Zn3As2 (I41/acd): theory against experiment

Band gap. Calculations give 1.00 eV with HSE06 and 0.57 eV with r2SCAN+rVV10. Measurements give 1.0 eV.

Formation energy. Calculations give -0.199 eV/atom with r2SCAN+rVV10. Measurements give -136.4 kJ/mol, or -0.2827 eV/atom (formation enthalpy, emf of a molten-salt cell).